Calculated properties

| Compound | Space group | System | Functional | Remark | Result | experimental value |
|---|---|---|---|---|---|---|
| LaLuNi2O6 | Imm2 | ferromagnetic | GGA-PBE | - | DOS near E_F (about ±0.2 eV) 0.163 states/eV per atom; spin polarisation near the Fermi level 30.22 %; largest local magnetic moment (spin contribution) 0.822 Bohr magnetons | - |
| MoAl | Cmme | - | GGA-PBEsol | - | DOS near E_F (about ±0.2 eV) 0.631 states/eV per atom; mean magnitude of the group velocity on the Fermi surface 4.907 10⁵ m/s | - |
| LaYTi2O6 | Fm-3m | - | rSCAN | - | DOS near E_F (about ±0.2 eV) 0.397 states/eV per atom | - |
| Ti2Ga | P63/mmc | - | r²SCAN | - | DOS near E_F (about ±0.2 eV) 1.081 states/eV per atom | - |
| NbC | P-6m2 | - | rSCAN | - | DOS near E_F (about ±0.2 eV) 0.794 states/eV per atom; mean magnitude of the group velocity on the Fermi surface 3.730 10⁵ m/s | - |
| ZrV3Si2Ge2 | Pm | - | r²SCAN | - | DOS near E_F (about ±0.2 eV) 0.762 states/eV per atom | - |
| WTiSe2Te2 | P3m1 | - | rev-vdW-DF2 | - | DOS near E_F (about ±0.2 eV) 0.391 states/eV per atom | - |
| TmAgGe | P-62m | - | DFT-LDA | - | DOS near E_F (about ±0.2 eV) 3.932 states/eV per atom; spin polarisation near the Fermi level -88.78 %; largest local magnetic moment (spin contribution) 1.377 Bohr magnetons | ordered moment 6.3 μB (for Tm, give or take 0.1, at 2 K, by neutron diffraction, on a single crystal) |
| LaPd2Si2 | I4/mmm | - | MS2 | - | DOS near E_F (about ±0.2 eV) 0.516 states/eV per atom | - |
| Ge5C3 | P-43m | on the lattice of Si5C3 | r2SCAN+D3(BJ) | - | DOS near E_F (about ±0.2 eV) 0.046 states/eV per atom | - |
| TaWSe2Te2 | P3m1 | under biaxial strain of +3% in the (0001) plane | rSCAN | - | DOS near E_F (about ±0.2 eV) 0.489 states/eV per atom | - |
| WTiSi4 | C2/m | - | DFT-LDA | - | DOS near E_F (about ±0.2 eV) 0.316 states/eV per atom | - |
| MgSnSeTe | P-6m2 | at 1 GPa | rev-vdW-DF2 | - | DOS near E_F (about ±0.2 eV) 0.554 states/eV per atom | - |
| In2Ga3N3As2 | R3m | - | rev-vdW-DF2 | - | DOS near E_F (about ±0.2 eV) 0.192 states/eV per atom | - |
| Nb6CoCu | Pm-3 | using the Mo6CoCu cell parameters | DFT-LDA | doubtful: the average over energy may be far from the value at the Fermi level itself, and can even change the other way | DOS near E_F (about ±0.2 eV) 0.899 states/eV per atom | - |
| Sb2Te3 | Immm | - | r²SCAN | - | DOS near E_F (about ±0.2 eV) 0.624 states/eV per atom | - |
| VWMoS6 | - | freestanding sheet, using the NbWMoS6 cell parameters | optB86b-vdW | - | DOS near E_F (about ±0.2 eV) 0.364 states/eV per atom | - |
| NbSnSe4 | P-3m1 | - | DFT-LDA | - | DOS near E_F (about ±0.2 eV) 0.382 states/eV per atom | - |
| Li2AuP | P63/mmc | - | DFT-LDA | - | DOS near E_F (about ±0.2 eV) 0.078 states/eV per atom | - |
| Pd5Ge2 | R-3m | - | GGA-PBEsol | - | DOS near E_F (about ±0.2 eV) 0.312 states/eV per atom | - |
| PdPtSbAs | P3m1 | - | GGA-PBE | - | DOS near E_F (about ±0.2 eV) 0.555 states/eV per atom; mean magnitude of the group velocity on the Fermi surface 6.081 10⁵ m/s | - |
| MgAg2 | Immm | uniaxially strained by -2.25% along [001] | WC | - | DOS near E_F (about ±0.2 eV) 0.288 states/eV per atom; mean magnitude of the group velocity on the Fermi surface 12.45 10⁵ m/s | - |
| WMoP3N | Cm | - | BLYP | - | DOS near E_F (about ±0.2 eV) 0.194 states/eV per atom | - |
| Pb2Ir2O5 | P4/mmm | - | SCAN | - | DOS near E_F (about ±0.2 eV) 0.466 states/eV per atom; spin polarisation near the Fermi level -48.03 %; largest local magnetic moment (spin contribution) 0.723 Bohr magnetons | - |